{"formula": "MgZnSSe", "sg": "P3m1", "xc": "vdW-DF-cx", "volume [Å³ per atom]": 23.4}
{"formula": "HfTaSi₂ (hafnium tantalum silicide)", "sg": "Cmmm", "xc": "PET-OMAD-S (machine-learned potential)", "volume [Å³ per atom]": 16.3}
{"formula": "Al₂TaNbO₈ (aluminum tantalum niobium oxide)", "sg": "Cm", "case": "biaxially strained by -2% in the (010) plane", "xc": "DFT-PBE", "volume [Å³ per atom]": 11.7}
{"formula": "ScBiO3", "sg": "Cc", "case": "-1.2% biaxial strain in the (100) plane", "xc": "PET-MAD-S 1.6 (machine-learned potential)", "remark": "doubtful", "volume [Å³ per atom]": 13.5, "experiment": "unstrained ScBiO3 (C2): volume 13.73 Å³/atom (diffraction)"}
{"formula": "Pb₃SiS", "sg": "P3m1", "case": "P = 2 GPa", "xc": "DFT-PBEsol", "volume [Å³ per atom]": 25.8}
{"formula": "FeIr₃PtNi₃ intermetallic", "sg": "P-4m2", "xc": "BLYP", "remark": "doubtful", "volume [Å³ per atom]": 13.7}
{"formula": "InAlP2", "sg": "Pmc21", "xc": "PET-OMat-S (machine-learned potential)", "volume [Å³ per atom]": 23.4}
{"formula": "lithium zinc thiophosphate", "sg": "I-4", "xc": "DFT (LDA)", "volume [Å³ per atom]": 19.8, "experiment": "volume 20.96 Å³/atom (diffraction)"}
{"formula": "zinc blende SiGe", "xc": "DFT (r2SCAN)", "volume [Å³ per atom]": 21.3}
{"formula": "Ta₂Cr₃CN₄", "sg": "Amm2", "xc": "DFT-PBEsol", "volume [Å³ per atom]": 9.1}
{"formula": "gallium", "sg": "Fmmm", "xc": "DFT (LDA)", "volume [Å³ per atom]": 17.9, "experiment": "Ga (Cmcm): volume 18.63 Å³/atom (220 K, diffraction)"}
{"formula": "CsHgAs₃O₆", "sg": "R3", "case": "biaxially strained by +2% in the (0001) plane", "xc": "DFT (r2SCAN)", "volume [Å³ per atom]": 20.7}
{"formula": "HfRh₃ intermetallic", "sg": "Pm-3m", "case": "P = 4 GPa", "xc": "RPBE", "volume [Å³ per atom]": 15.4, "experiment": "HfRh3 (Pm-3m) at ambient pressure: volume 14.96 Å³/atom (diffraction)"}
{"formula": "Nb₃Mo₃C₄ (niobium molybdenum carbide)", "sg": "P4mm", "xc": "DFT-PBEsol", "volume [Å³ per atom]": 12.0}
{"formula": "Ti2SiGe", "sg": "C2/m", "case": "+1% biaxial strain in the (001) plane", "xc": "PET-MAD-S 1.6 (machine-learned potential)", "volume [Å³ per atom]": 15.3}
{"formula": "silicon", "sg": "Pm-3m", "case": "P = 10 GPa", "xc": "DFT (r2SCAN)", "volume [Å³ per atom]": 14.9, "experiment": "Si (Fd-3m) at ambient pressure: volume 20.02 Å³/atom (298 K, diffraction)"}
{"formula": "alpha-potassium bifluoride", "sg": "I4/mcm", "case": "+1.5% strain applied along the [100] axis", "xc": "MACE-MPA-0 (machine-learned potential)", "volume [Å³ per atom]": 14.5, "experiment": "unstrained KHF2 (I4/mcm): volume 13.68 Å³/atom (diffraction)"}
{"formula": "Mg₂Zn₅O₇ (magnesium zinc oxide)", "sg": "R3m", "xc": "rigid-ion Morse (force field)", "volume [Å³ per atom]": 11.8}
{"formula": "Y₃Ni₆Ga₂ intermetallic", "sg": "Im-3m", "xc": "DFT-PBE", "volume [Å³ per atom]": 16.0}
{"formula": "Sr4MgTi3O10", "sg": "I-4m2", "xc": "CHGNet 0.3.0 (machine-learned potential)", "volume [Å³ per atom]": 13.6}
{"formula": "zinc-blende FeN", "sg": "F-43m", "xc": "DFT-PBEsol", "remark": "doubtful", "volume [Å³ per atom]": 9.2, "experiment": "volume 9.99 Å³/atom (diffraction)"}
{"formula": "MgHg₂ZnO₄ (magnesium mercury zinc oxide)", "sg": "Pmmm", "case": "P = 16 GPa", "xc": "DFT-PBE", "volume [Å³ per atom]": 11.8}
{"formula": "PbCdSe₂ (lead cadmium selenide)", "sg": "P3m1", "xc": "PET-OMAD-S (machine-learned potential)", "volume [Å³ per atom]": 32.8}
{"formula": "vanadium aluminum carbide MAX phase", "sg": "P6₃/mmc", "xc": "PET-MAD-S 1.6 (machine-learned potential)", "volume [Å³ per atom]": 11.8}
{"formula": "IrAuRuAl intermetallic", "sg": "Pmmm", "case": "P = 9 GPa", "xc": "DFT-PBEsol", "volume [Å³ per atom]": 13.9}
{"formula": "Ti₄CN₃", "sg": "R-3m", "xc": "SevenNet-0 (machine-learned potential)", "volume [Å³ per atom]": 9.7}
{"formula": "MgPbZr₂S₆ (magnesium lead zirconium sulfide)", "sg": "Pmm2", "xc": "PET-MAD-S 1.6 (machine-learned potential)", "volume [Å³ per atom]": 28.0}
{"formula": "TaNbO₄ (tantalum niobium oxide)", "sg": "P2₁/c", "xc": "DFT-PBEsol", "volume [Å³ per atom]": 11.7}
{"formula": "CdSiN₂", "sg": "P-6m2", "xc": "PBE+D3(BJ)", "volume [Å³ per atom]": 14.5}
{"formula": "MnGa₂As₃O₁₂", "sg": "C2", "xc": "PBE+U", "volume [Å³ per atom]": 15.1}
{"formula": "Cd₂ZnSeTe₂", "sg": "P3m1", "xc": "DFT-PBEsol", "volume [Å³ per atom]": 30.1}
{"formula": "RuCo3Si8", "sg": "C2/m", "xc": "GFN1-xTB (tight binding)", "volume [Å³ per atom]": 14.4}